At the HSE06@PBE level, zincblende zinc selenide (F-43m, No. 216) (-1.5% equibiaxial strain in (110)) shows a calculated band gap of 2.4 eV. In experiments on unstrained ZnSe (F-43m), the band gap is 2.7 eV (bulk).

According to DFT-PBE, Ni2Ta (I4/mmm, No. 139) (under an applied pressure of 3 GPa) has a calculated band gap of 0.0 eV.

At the DFT-PBEsol level, CuInW2O8 (C2/c) (+2.25% shear strain between [001] and [010]) shows a calculated band gap of 0.7 eV.

According to HSE06@PBE, BAl2N3 (P3m1) (at 3 GPa) has a calculated band gap of 4.3 eV.

According to DFT-PBEsol, BaHf2O6Sr (P4/mmm, No. 123) (under an applied pressure of 5 GPa) has a calculated band gap of 3.7 eV.

According to HSE06@PBE, HfZrO4 (R-3m) has a calculated band gap of 5.5 eV.

At the DFT-PBE level, Co2Ni3Si10 (C2/m, No. 12) (-1% equibiaxial strain in (001)) shows a calculated band gap of 0.0 eV.

At the DFT (LDA) level, a 2D sheet of molybdenum ditelluride (MoTe2) (both in-plane lattice constants changed by +0.5%) shows a calculated band gap of 1.0 eV.

At the GW (G₀W₀@PBE) level, boron nitride (BN) (P-6m2, No. 187) shows a calculated band gap of 5.8 eV. Experimentally, BN (P-6m2) has an optical gap of 6.04 eV (deep-UV cryogenic micro-photoluminescence of the exciton).

At the DFT-PBE level, YScTa2O8 (C2) shows a calculated band gap of 3.8 eV.

According to PBEsol+D3(BJ), InGa3Sb4 (P3m1) has a calculated band gap of 0.0 eV. In experiments on Ga0.75In0.25Sb (alloy, F-43m), the band gap is 0.5 eV (polycrystal, 300 K, electrical and optical).

At the DFT-PBE level, Al2BIn3P6 (Cm, No. 8) shows a calculated band gap of 0.6 eV.

At the HSE06@PBE level, GaAlN2 (P3m1) (P3m1 order with 12% unlike pairs) shows a calculated band gap of 3.5 eV.

At the DFT-PBE level, indium monotelluride (InTe) (Immm, No. 71) shows a calculated band gap of 0.0 eV. Experiment gives InTe (I4/mcm) a band gap of 0.22 eV (polycrystal, optical absorption).

At the revPBE level, AlCd2NbS6 (R3, No. 146) shows a calculated band gap of 1.1 eV.

At the PBE0 level, Ge3Si5 (P3m1, No. 156) (under +2.25% shear between [1-100] and [0001]) shows a calculated band gap of 1.8 eV.

According to PBE+U, lead metastannate (PbSnO3) (Pnma, No. 62) has a calculated band gap of 1.4 eV. Experimentally, PbSnO3 (Fd-3m) has a band gap of 2.8 eV (powder, UV-vis diffuse reflectance).

According to DFT (LDA), C4GeSn5 (R3m, No. 160) (+1.5% equibiaxial strain in (0001)) has a calculated band gap of 0.0 eV.

According to DFT-r2SCAN, Hg6SSe5 (Cm) has a calculated band gap of 0.0 eV.

At the DFT (LDA) level, Ti4VCrC4 (C2/m) (-3.6% biaxial strain in the (001) plane) shows a calculated band gap of 0.0 eV.

According to HSE06@PBE, AlGaInN3 (P3m1, No. 156) (+1.2% axial strain in the [0001] direction) has a calculated band gap of 1.5 eV.

At the DFT-r2SCAN level, HgLi4Rh2Si (R3m, No. 160) shows a calculated band gap of 0.0 eV.

At the PBE+D3(BJ) level, hcp Zn (P63/mmc) (+2% uniaxial strain along [0001], other dimensions held) shows a calculated band gap of 0.0 eV. Experimentally, unstrained Zn (P63/mmc) has a band gap of 0 eV (a metal, no gap).

At the HSE06@PBE level, AlGa3O6 (R3, No. 146) shows a calculated band gap of 4.7 eV. In experiments on Al0.5Ga1.5O3 (alloy, monoclinic beta, C2/m), the band gap is 5.15 eV (film, XPS energy loss onset).

According to GFN1-xTB (tight binding), 2H-silicon carbide (-1% equibiaxial strain in (0001)) has a calculated band gap of 2.6 eV. In experiments on unstrained SiC (2H, P63mc), the band gap is 3.2 eV.

At the HSE06@PBE level, carbon dioxide (CO2) (C2, No. 5) (-3% equibiaxial strain in (001)) shows a calculated band gap of 10.2 eV.

According to DFT-HSE06, AsGa4PSb2 (Pm, No. 6) (keeping the In4PSb2As lattice) (remark: doubtful: the step to a band edge, which was taken from another method's bands, may not hold here) has a calculated band gap of 0.0 eV.

According to DFT-PBEsol, GeSiO4 (I-4) (+2.4% biaxial strain in the (110) plane, other dimensions held) has a calculated band gap of 4.6 eV.

At the r2SCAN+D4 level, In2Ga2SSe3 (P3m1) (+1.5% uniaxial strain along [1-100], other dimensions held) shows a calculated band gap of 0.8 eV.

At the HSE06@PBE level, calcite-type InBO3 (R-3c) (-4.5% biaxial strain in the (10-10) plane) shows a calculated band gap of 4.9 eV. In experiments on unstrained InBO3 (calcite type, R-3c), the band gap is 5.3 eV (powder).

At the PBE+D2 level, Ga2TeSe (R3m) (at 2 GPa) (remark: doubtful: the gap is so narrow that the bands may be crossed or inverted) shows a calculated band gap of 0.1 eV. Experiment gives GaTe0.5Se0.5 (alloy, monoclinic, C2/m) a band gap of 1.8 eV (nanostructure, photoluminescence).

According to revTPSS, CoPdNi (P3m1) has a calculated band gap of 0.0 eV.